DFT results

According to M06-SX, hexagonal sodium carbonate (ε$_{biax}$ = -1.5% in the (0001) plane) has a calculated band gap of 5.2 eV. According to RS-DDH, Cl in Cmce (at 6 GPa) has a calculated band gap of 4.4 eV. According to HSE06, ScAgHfTe$_4$ in Imma, No. 74 has a calculated band gap of 0.3 eV. According to AM05, In$_4$AgAl$_3$ in P4/mmm, No. 123 has a calculated band gap of 0.0 eV. In experiments on unstrained Mo2Ga2C (P63/mmc), the band gap is 0 eV (metallic, no gap). At the WC level, Mo$_2$Ga$_2$C in P6$_3$/mmc, No. 194 (+1.6% strain along [0001], no Poisson relaxation) shows a calculated band gap of 0.0 eV. At the MS-B86bl level, chalcopyrite zinc tin nitride shows a calculated band gap of 0.0 eV. At the HSE06 level, LaCeCu2Ge2 in P-6m2 (on the lattice of LaCeCu2Si2) shows a calculated band gap of 0.0 eV. At the HSE06 level, Ba$_2$InBi$_5$ in I4mm, No. 107 (ε_[110] = -2.4%, uniaxial) shows a calculated band gap of 0.0 eV.